Calculated properties

WC gives GaAl2B3N6 (P3m1) an electron effective mass of 0.59 m₀.
DFT-PBEsol predicts that ZrGa3 intermetallic (I4/mmm) (on the lattice of TaGa3) has a lowest optical-branch frequency at the BZ center (negative for an imaginary mode) of 79.25 cm-1.
PET-MAD-S 1.6 (machine-learned potential) gives Ge2Si (Pm) a ΔHf of 0.00 eV atom⁻¹.
DFT-PBE gives Al2AsSb (P3m1) a bulk elastic modulus of 56 GPa.
PBE+D3(BJ) predicts that NbW2MoS8 (niobium tungsten molybdenum sulfide) (P3m1) (+0.8% biaxial strain in the (0001) plane) (remark: doubtful) has a near-Fermi-level density of states (DOS, window half-width ≈ 0.4 eV) of 0.188 states/eV per atom.
DFT-r2SCAN gives KThCuS3 (potassium thorium copper sulfide) (Cmcm) a lowest optical-branch frequency at the BZ center (negative for an imaginary mode) of 48.77 cm-1.
DFT-r2SCAN predicts that cotunnite (PbCl2) (Pnma) (+0.75% biaxial strain in the (010) plane) has a largest Cl–ligand distance in the first coordination shell of 3.150 Å.
DFT-PBEsol gives LuScPCl (R3m) a ΔHf of -1.51 eV atom⁻¹.
PET-OMat-S (machine-learned potential) gives In2Cu intermetallic (P-3m1) a mean atomic volume of 21.0 Å³ per atom.
DFT-PBEsol gives BaPbHf2O6 (barium lead hafnium oxide) (Pmm2) a theoretical density of 9.255 g/cm^3, a ⟨dNN⟩ of 2.183 Å, a cell length a of 4.148 Å, a b of 8.286 Å, a cell length c of 4.163 Å and a mean distance d_avg of the 6 nearest atoms from the Hf site of 2.080 Å.
DFT-PBE predicts that B2 NbRu has a near-Fermi-level density of states (DOS, window half-width ≈ 0.2 eV) of 1.628 states/eV per atom and an average band velocity magnitude at EF of 3.262 10⁵ m/s.
PET-OMat-S (machine-learned potential) predicts that Ru2NiSi6 (I4/mmm) has a ΔHf of -0.33 eV atom⁻¹.
DFT-PBEsol gives anatase HfO2 (I41/amd) a theoretical density of 8.467 g/cm^3, a ⟨dNN⟩ of 2.048 Å, a cell length a of 3.973 Å, a cell length c of 10.46 Å and a mean distance d_avg of the 6 nearest atoms from the Hf site of 2.071 Å. In the lab, HfO2 (phase not stated) shows a density of 10.108 g/cm³ (X-ray diffraction).
DFT (LDA) predicts that WSSe (P-6m2) has a mean atomic volume of 18.3 Å³ per atom.
HSE06@PBE gives Bi2GaInS6 (bismuth gallium indium sulfide) (P-6m2) a calculated direct band gap of 1.523 eV.
DFT-PBEsol predicts that MoAlN2 (molybdenum aluminum nitride) (P4/mmm) has a mean atomic volume of 9.4 Å³ per atom.
DFT-PBE predicts that Mo4FeSe8 (molybdenum iron selenide) (F-43m) has a theoretical density of 6.635 g/cm^3, a ⟨dNN⟩ of 2.448 Å, a cell length a of 10.24 Å and a mean distance d_avg of the 4 nearest atoms from the Fe site of 2.404 Å.
PBE+D3(BJ) predicts that PbMnI4 (lead manganese iodide) (R-3m) (on the lattice of PbCdI4) has a ⟨dNN⟩ of 3.091 Å and a mean distance d_avg of the 6 nearest atoms from the Mn site of 2.960 Å.
revTPSS predicts that PbMgSeTe (P3m1) (at 3 GPa) has a mean atomic volume of 32.0 Å³ per atom.
GW (G0W0 from LDA) gives zinc-blende GaP a calculated direct band gap of 2.848 eV. In experiments on it, the smallest direct gap is 2.88 eV (0 K, optical absorption).
DFT (LDA) predicts that B2S3 (R-3c) has a calculated band-gap energy of 0.92 eV. In the lab, B2S3 (phase not stated) shows a band gap of 3.7 eV.
DFT (LDA) predicts that a 2D form of Pt2SeTe (on the lattice of Pt2STe) has a near-Fermi-level density of states (DOS, window half-width ≈ 0.2 eV) of 0.586 states/eV per atom.
DFT-PBEsol gives Cu2MnSn intermetallic (Cmcm) (-0.75% biaxial strain in the (100) plane) a total magnetic moment per atom of 0.81 μB/atom. Experimentally, unstrained Cu2MnSn (Fm-3m) has a saturation moment per atom of 1.028 μB (saturation magnetisation).
r²SCAN+rVV10 predicts that L10 NiFe (P4/mmm) has a near-Fermi-level density of states (DOS, window half-width ≈ 0.2 eV) of 0.585 states/eV per atom, an average band velocity magnitude at EF of 5.367 10⁵ m/s, a spin polarisation of the electronic states near the Fermi level of -56.00 % and a maximum spin magnetic moment on a single atom of 2.900 μB. Measurements on Fe0.5Ni0.5 (alloy, Fm-3m) find an ordered moment of 2.54 μB (single crystal, for Fe, 300 K, disordered, neutron scattering).